DFT (PBE) run on lead iron zirconium oxide PbFe2ZrO6 (space group R3), +2% uniaxial strain parallel to [0001] (remark: doubtful: the k-points may have missed a band edge, or a crossing of bands) finished: mean electron mass = 7.94 m_e
rSCAN run on cadmium manganese sulfide CdMnS2 (space group Cm) (remark: doubtful: it includes the strain energy of another functional's geometry) finished: energy of formation = -1.0 eV/atom
DFT (PBEsol) run on C14 Laves phase TiFe2 (space group P63/mmc), +2.4% uniaxial strain along [0001] (remark: doubtful) finished: density of states within about 0.4 eV of the Fermi level = 1.190 states/eV per atom, spin polarisation near the Fermi level = -7.27 %, largest spin moment on one atom = 1.613 μB; vs experiment: TiFe2 (P63/mmc): ordered moment = 1.4 μB (for Fe, the largest, on the 6h site, at 4 K)
DFT (PBE) run on tantalum oxide Ta2O5 (space group Pmm2), under biaxial strain of +1% in the (100) plane finished: mean electron mass = 0.58 m_e
r2SCAN meta-GGA run on ordered Sn0.5Si0.5O2 (space group P2) finished: volume = 14 Å³/atom
DFT (PBE) run on V2Ti4CN (space group P-3m1), with the lattice vectors of Ti4Al2CN finished: density of states within about 0.2 eV of the Fermi level = 1.211 states/eV per atom
DFT (PBEsol) run on lithium tantalum cobalt oxide Li4TaCo3O8 (space group R-3m), -4.5% uniaxial strain parallel to [0001] finished: largest spin moment on one atom = 2.680 μB, uniaxial stress, positive in tension = -9.068 GPa
SevenNet-l3i5 (machine-learned potential) run on 3C-SiC (space group F-43m), +1.5% uniaxial strain parallel to [110] finished: energy relative to the unstrained cell = 2.358 meV/atom, uniaxial stress, positive in tension = 4.806 GPa
DFT-LDA run on ordered RbCl0.5I0.5 (space group R-3m) finished: lowest optical phonon at the zone centre (negative if imaginary) = 70.65 cm⁻¹
MACE-MPA-0 (machine-learned potential) run on lanthanum vanadium oxide LaVO3 (space group R-3c), +4.5% shear, axes [11-20] and [1-100] (remark: doubtful: the cells may differ in a second way, such as a distortion that only some of them made, so their differences needn't come from the stated change) finished: energy relative to the unstrained cell = 1.735 meV/atom, shear stress = 2.380 GPa
DFT (PBEsol) run on Nb3Au intermetallic (space group Pm-3n) finished: volume = 17 Å³/atom; vs experiment: volume = 17.66 Å³/atom (diffraction)
DFT (PBEsol) run on TiMo3Co8 (space group P-4m2), on the lattice of TiNb3Co8 finished: density of states within about 0.4 eV of the Fermi level = 1.629 states/eV per atom, spin polarisation near the Fermi level = -13.71 %, largest spin moment on one atom = 0.633 μB
r²SCAN+rVV10 run on Ag2Cu2Al (space group I4mm) finished: density of states within about 0.2 eV of the Fermi level = 0.244 states/eV per atom
DFT (PBEsol) run on Ni3Zn3Ge2 (space group Pm), +1% biaxial strain in the (001) plane finished: density of states within about 0.2 eV of the Fermi level = 0.395 states/eV per atom, energy relative to the unstrained cell = 1.305 meV/atom, mean in-plane stress, positive in tension = 1.690 GPa
PET-OMat-S (machine-learned potential) run on ZnCdSeTe (space group P3m1), under biaxial strain of -1% in the (0001) plane finished: energy relative to the unstrained cell = 1.328 meV/atom, mean in-plane stress, positive in tension = -0.721 GPa
r2SCAN meta-GGA run on MoTaS2Se2 (space group P3m1), under biaxial strain of +3% in the (0001) plane finished: computed band gap = 0.0 eV
WC run on Sc2AlIn3N6 (space group P2/m) (remark: doubtful: it includes the strain energy of another functional's geometry) finished: energy of formation = -0.8 eV/atom
PBEsol+D3 run on ordered In0.5Ga0.5Se (space group R3m) finished: lowest optical phonon at the zone centre (negative if imaginary) = 48.26 cm⁻¹
DFT (PBE) run on α-quartz GeO2 (space group P3_221), under biaxial strain of -1% in the (10-10) plane finished: mean electron mass = 0.42 m_e
DFT (PBE) run on AsTaTe4 (space group Cmmm) finished: lattice constant a = 9.641 Å, lattice constant b = 9.784 Å, lattice constant c = 3.975 Å, density = 6.787 g/cm³, mean distance to the nearest neighbour = 2.789 Å, shortest distance from As to its first shell of neighbours = 2.850 Å
PW91 run on GaBP2 (space group P3m1), +2% biaxial strain in the (0001) plane (remark: without LO-TO splitting) finished: top optical phonon = 690 cm-1
DFT (PBE) run on cobalt magnesium germanide Co4MgGe (space group P-6m2) finished: density of states within about 0.2 eV of the Fermi level = 1.685 states/eV per atom, spin polarisation near the Fermi level = -59.63 %, largest spin moment on one atom = 1.355 μB
rev-vdW-DF2 run on NbS2 (space group R-3m) finished: volume = 20 Å³/atom
RPBE run on rutile-type ZrO2 (space group P4_2/mnm) finished: shear modulus (Hill average) = 90.71 GPa, Young's modulus (Hill average) = 233.6 GPa, elastic constant C11 = 227.2 GPa, elastic constant C12 = 151.2 GPa, elastic constant C13 = 128.5 GPa; vs experiment: ZrO2 (monoclinic, P21/c): shear modulus = 96 GPa (polycrystal, 298 K); ZrO2 (phase not stated): Young's modulus = 200 GPa (ceramic, in tension)